First-principles data

According to PBEsol, KGaSi in P-6m2 has an elastic stiffness c33 of 47.14 GPa, an elastic stiffness c44 of 12.83 GPa, a Poisson's ratio (Voigt–Reuss–Hill average) of 0.209, a polycrystalline longitudinal sound velocity of 4.937 km s⁻¹, a polycrystalline shear wave velocity of 2.996 km s⁻¹ and a Debye temperature (elastic) of 330.5 K. At the r²SCAN level, LaNi2P2 in I4/mmm shows an average volume per atom of 15.4 Å³ per atom. In experiments on it, the volume is 15.47 Å³/atom (diffraction). According to LDA, AgPbSb in F-43m has an average volume per atom of 25.8 Å³ per atom. At the PBEsol level, Zr<sub>3</sub>Ru<sub>3</sub>Ir<sub>3</sub>Al<sub>2</sub>In in Imm2 shows an average volume per atom of 15.7 Å³ per atom. At the HSE06 level, SrAg<sub>5</sub> in F-43m (fixed CaAg<sub>5</sub> cell) shows a softest optical mode frequency at q = 0 (negative if unstable) of 58.35 cm-1. At the r²SCAN level, Ba<sub>5</sub>Mg in P4/mmm shows a product of resistivity and electron mean free path along the c direction of 63.51 10⁻¹⁶ Ω m². According to rVV10, ZrMoSe<sub>3</sub>Te in P3m1 has an average volume per atom of 24.6 Å³ per atom. According to MEAM (force field), Ti<sub>3</sub>Pt<sub>4</sub> in I4/mmm (+0.8% uniaxial deformation along [100]) has a softest optical mode frequency at q = 0 (negative if unstable) of 83.06 cm-1. According to r²SCAN, tantalum pentoxide (Ta<sub>2</sub>O<sub>5</sub>) in Cmmm (at a pressure of 9 GPa) has an average volume per atom of 13.3 Å³ per atom. Experimentally, Ta2O5 (Pmmm) at ambient pressure has a volume of 12.73 Å³/atom (diffraction). According to PET-OMAD-S (machine-learned potential), MgCd<sub>2</sub>S<sub>2</sub>Se in I-4m2 has a bulk modulus of 55 GPa. According to LAK, ordered Ca<sub>3</sub>Mg<sub>0.5</sub>Cd<sub>1.5</sub>Al in I4mm (remark: doubtful: it includes the strain energy of another functional's geometry) has a ΔH<sub>f</sub> of -0.23 eV per atom. According to optB88-vdW, YGaCO in R-3m has a theoretical minimum direct band gap of 1.799 eV.